Within DFT (PBEsol), GaInO₃ (space group R-3) (-4.5% uniaxial strain along [11-20]) is found to have a calculated E_g (direct) of 1.520 eV. Experimentally, unstrained GaInO3 (β-Ga2O3 type, C2/m) has a band gap of 3.3 eV (approximate).
L12 Rh₃Ta was studied in WC, where its electronic DOS in a window of about ±0.2 eV centered on the Fermi energy equals 0.530 states/eV per atom and its avg. Fermi velocity v_F equals 5.321 10⁵ m/s.
Within PET-OMAD-S (machine-learned potential), N₃Ta₂V (space group P-6) is found to have a K_0 of 292 GPa.
IIn₂Sb (space group P6₃mc) (+2% biaxial strain in the (0001) plane) was studied in PBE+D3(BJ), where its average volume per atom equals 41 Å³/atom.
Within MACE-MPA-0 (machine-learned potential), α-HMnO₂ (remark: doubtful: the cell's symmetry or starting geometry may have kept it from a lower structure) is found to have an average volume per atom of 9 Å³/atom. Experimentally, it has a volume of 8.72 Å³/atom (diffraction).
Within DFT (r2SCAN), ordered Hg₀.₅Zn₀.₅Se (space group P3m1) (+0.8% biaxial strain in the (10-10) plane) is found to have a strain-induced change in total energy of 0.790 meV atom⁻¹ and a mean biaxial stress (tension positive) of 0.678 GPa.
Within DFT (PBEsol), ordered Cd₀.₅Hg₀.₅Te (space group P3m1) is found to have a minimum optical phonon frequency ω_min at the Γ point (imaginary modes negative) of 22.79 cm⁻¹.
Within PET-MAD-S 1.6+D3(BJ) (machine-learned potential), Ba3WO6 (space group R-3) is found to have a K_0 of 94 GPa.
Within DFT (PBEsol), Ag₄Bi (space group Ccce) (at 0.5 GPa) is found to have a calculated band gap E_g of 0.0 eV.
La₃Sc (space group Imm2) (+1.2% uniaxial strain along [010]) was studied in DFT (PBEsol), where its average volume per atom equals 32 Å³/atom.
cobalt (space group Fm-3m) (+1.5% uniaxial strain along [111], other dimensions held) was studied in DFT (PBE), where its average nearest-neighbor distance ⟨d_NN⟩ equals 2.488 angstrom, its smallest first-neighbour distance of cobalt equals 2.488 angstrom and its maximum first-shell bond length around cobalt equals 2.513 angstrom.
CoRu₃ (space group R-3m) was studied in DFT (PBEsol) (remark: doubtful), where its net magnetization equals 0.3 μB/atom.
Cd₃O₆SnZn₂ (space group P3m1) was studied in DFT (LDA), where its electronic DOS in a window of about ±0.4 eV centered on the Fermi energy equals 0.071 states/eV per atom.
O₆Pb₂SnTi (space group P4/mmm) was studied in DFT (PBEsol), where its minimum optical phonon frequency ω_min at the Γ point (imaginary modes negative) equals -169.8 cm⁻¹.
Hf₂O₈TiZr (space group P-42m) (+0.75% biaxial strain in the (001) plane) was studied in PET-OMat-S (machine-learned potential), where its average volume per atom equals 11 Å³/atom.
Within PET-OMat-S (machine-learned potential), WCr2B3 (space group Amm2) is found to have a Voigt–Reuss–Hill shear modulus of 180.6 GPa and a Hill Young's modulus E_H of 447.9 GPa.
Co₅Nb₂NiTi₂ (space group P4/mmm) was studied in SevenNet-0 (machine-learned potential), where its average volume per atom equals 13 Å³/atom.
O₆RuSnSr₂ (space group C2/m) (+2% biaxial strain in the (100) plane) was studied in DFT (LDA), where its electronic DOS in a window of about ±0.2 eV centered on the Fermi energy equals 0.515 states/eV per atom, its spin polarization around the Fermi energy equals -95.96 % and its maximum local spin moment equals 1.220 μB.
gray antimony (Sb) (+1.5% uniaxial strain along [11-20], other dimensions held) was studied in DFT (r2SCAN) (remark: doubtful), where its electronic DOS in a window of about ±0.2 eV centered on the Fermi energy equals 0.054 states/eV per atom.
GeO₈Si₂Zr (space group C2/m) (+2.4% biaxial strain in the (001) plane) was studied in DFT (PBEsol), where its average volume per atom equals 10 Å³/atom.
Within DFT (PBE), LaO₈ScTa₂ (space group C2) (on the lattice of LaYTa2O8) is found to have an average nearest-neighbor distance ⟨d_NN⟩ of 1.995 angstrom and a mean Sc-site bond distance (CN = 8) of 2.407 angstrom.
Within hybrid DFT (HSE06), Cu₃HfO₄ (space group P2/m) (at 1.5 GPa) is found to have a maximum local spin moment of 0.731 μB.
Within PW91, tungsten is found to have an electronic DOS in a window of about ±0.2 eV centered on the Fermi energy of 0.466 states/eV per atom, an avg. Fermi velocity v_F of 7.967 10⁵ m/s, a Voigt–Reuss–Hill shear modulus of 143.1 GPa, a Hill Young's modulus E_H of 370.7 GPa, a stiffness matrix element C11 of 505.3 GPa and a stiffness matrix element C12 of 200.5 GPa. As measured, it has a shear modulus of 160 GPa (298 K, annealed), a Young's modulus of 400 GPa (wire), a C11 of 501 GPa (cubic, single crystal, 293 K) and a C12 of 198 GPa (bcc).
Al₅BN₅P (space group P3m1) (+0.8% uniaxial strain along [0001]) was studied in DFT (PBEsol) (remark: doubtful), where its conduction-band effective mass equals 0.64 m_e.